First-principles data

Formula & Symmetry & Case & Functional & Remark & Result & measured \\
\hline
MgBeHg$_2$Te$_4$ & I$\bar{4}$2m, tetragonal & - & r2SCAN+SOC & - & E$_{form}$ -0.47 eV per atom & - \\
Ti$_3$Ru & Immm, orthorhombic & - & PET-OMat-S (machine-learned potential) & without LO-TO splitting & highest optical phonon frequency at Γ 276 cm-1 & - \\
TiHf$_3$B$_4$ & Pmm2, orthorhombic & - & DFT (r2SCAN) & - & crystal density 10.52 g/cm³; average distance from each atom to its closest neighbor 2.173 Å; lattice parameter a 3.180 Å; cell parameter along the b axis 3.454 Å; lattice constant c 9.005 Å; average Hf-site bond length (7 nearest neighbors) 2.526 Å & - \\
CdYAl & P6$_3$/mmc, hexagonal & - & hybrid DFT (HSE06) & - & E$_{form}$ -0.45 eV per atom & - \\
Ta$_5$VCN$_5$ & P3m1, trigonal & - & hybrid DFT (HSE06) & - & average volume per atom 10.4 Å^3/atom & - \\
Ga$_3$AlP$_2$N$_2$ & Pm, monoclinic & - & DFT (r2SCAN) & - & E$_{form}$ -0.55 eV per atom & - \\
HgCPN & P2$_1$/m, monoclinic & - & optPBE-vdW & doubtful: the cell and its end members may not have kept one structure & enthalpy of mixing ΔH$_{mix}$ from the P21/c end members HgCN$_2$ and HgCP$_2$ -231.7 meV/atom & - \\
orthorhombic CdP$_2$ & - & uniaxially strained by -1.5% along [010] & DFT-PBEsol & - & lowest optical-branch frequency at the BZ center (negative for an imaginary mode) 56.67 cm-1; average ε$_∞$ 10.06; static refractive index n(0) averaged over directions 3.172 & unstrained CdP2 (P43212): refractive index = 3.281 (single crystal, at 632.8 nm, along c, 293 K); unstrained CdP2 (tetragonal): electronic permittivity = 8.1 (single crystal, in the basal plane, 300 K, infrared reflectivity oscillator fit) \\
Cu$_3$In & Pm$\bar{3}$m, cubic & with the lattice vectors of Ag$_3$In & PET-OMAD-S (machine-learned potential) & without LO-TO splitting & highest optical phonon frequency at Γ 101 cm-1 & - \\
AlBN$_2$ & P$\bar{4}$m2, tetragonal & under an applied pressure of 5 GPa & PET-OMat-S (machine-learned potential) & - & orientation-averaged phonon thermal conductivity at 300 K 133.1 W/m-K; in-plane (⊥ c) lattice thermal conductivity at 300 K 151.7 W/m-K; lattice thermal conductivity κ$_L$ along c at 300 K 95.89 W/m-K; orientation-averaged phonon thermal conductivity at 300 K for isotopically pure material 136.8 W/m-K & - \\
Li$_3$TaSe$_3$S & Cm, monoclinic & - & HSEsol & - & average volume per atom 23.6 Å^3/atom & - \\
Zn$_4$Si$_3$GeN$_8$ & P1, triclinic & - & PET-MAD-S 1.6 (machine-learned potential) & - & bulk elastic modulus 196 GPa & - \\
VGeO$_4$ & I$\bar{4}$, tetragonal & -3% strain along the [001] axis, no transverse cell relaxation & DFT-PBEsol & - & lowest optical-branch frequency at the BZ center (negative for an imaginary mode) 123.1 cm-1 & - \\
Sc4NbV3Si4 & I-42m & - & DFT-PBEsol & doubtful: the cell and its end members may not have kept one structure & enthalpy of mixing ΔH$_{mix}$ from the P4/nmm end members ScNbSi and ScVSi 7.483 meV/atom & - \\
WPtAu & P4/nmm & - & hybrid DFT (HSE06) & - & bulk elastic modulus 226 GPa & - \\
Nb6Mn4CoPd & I4/mmm & - & PET-OMat-S (machine-learned potential) & - & E$_{form}$ -0.07 eV per atom & - \\